Computed values

Within DFT-HSE06, HfCu$_{3}$Se$_{2}$S$_{2}$ [Cmm2] (remark: doubtful: it relaxed to a cell whose proportions differ from the given one's by over 8%) is found to have a V/N of 22.9 Å3/atom. Within EAM (force field), Au$_{5}$Ag [Cmmm] is found to have a V/N of 16.9 Å3/atom. La$_{2}$TeSeHF [Imm2] was studied in DFT-PBEsol, where its V/N equals 21.3 Å3/atom. Within DFT-PBEsol, In$_{7}$N$_{2}$P$_{4}$As [R3m] is found to have a V/N of 22.8 Å3/atom. Within r2SCAN+D3(BJ)-ATM, ScVO$_{4}$ (scandium orthovanadate) [P2/c] (-2.4% uniaxial strain along [010]) is found to have a V/N of 10.0 Å3/atom. In the lab, unstrained ScVO4 (I41/amd) shows a volume of 11.72 Å³/atom (diffraction). LiHgI$_{3}$ [C2/m] was studied in optB88-vdW, where its V/N equals 36.6 Å3/atom. Ag$_{2}$ZnPbS$_{4}$ [I$\bar{4}$] was studied in DFT-r2SCAN, where its V/N equals 23.7 Å3/atom. Within BEEF-vdW, AlSeH [P1] is found to have a V/N of 23.3 Å3/atom. Within DFT-PBEsol, CdZn$_{3}$SeTe$_{3}$ [R3m] is found to have a V/N of 27.9 Å3/atom. Within TM, Be$_{2}$TeO [Cmmm] is found to have a V/N of 14.1 Å3/atom. ScClIBr [C2] was studied in DFT (LDA), where its V/N equals 30.1 Å3/atom. Within DFT-r2SCAN, Cs2LiAlCl6 [Fm-3m] (+0.75% biaxial strain in the (111) plane) is found to have a V/N of 26.0 Å3/atom. Within DFT-PBEsol, CaBiPO$_{6}$ [P312] is found to have a V/N of 12.3 Å3/atom. Within r2SCAN+rVV10, HfZrPt$_{2}$Se$_{4}$Te$_{4}$ [C2/m] is found to have a V/N of 25.4 Å3/atom. Within rev-vdW-DF2, Ta$_{2}$Mo$_{2}$S$_{7}$Se [P3m1] is found to have a V/N of 18.8 Å3/atom. Within MACE-MPA-0 (machine-learned potential), La2Rh4ZnGe3 [P-4m2] is found to have a V/N of 18.9 Å3/atom.